First-principles data

Compound & Symmetry & Case & Functional & Result & experiment \\
\hline
BaV8O16 & P-1 & - & r2SCAN+U & calculated electronic band gap E$_{g}$ with SOC included 0.23 eV & - \\
SrO2 & I4/mmm & no spin & r2SCAN+rVV10 & volume per atom 13.7 Å³/atom & SrO2 (I4/mmm): volume = 13.76 Å³/atom (diffraction) \\
Zn$_{3}$SeS$_{2}$ & P3m1 & - & HSE & magnetic moment per atom 0.00 μB per atom & - \\
Sc$_{3}$Pt$_{2}$In$_{3}$ & P-62m & (20-21) slab & r²SCAN & surface formation energy 1.27 J m⁻² & - \\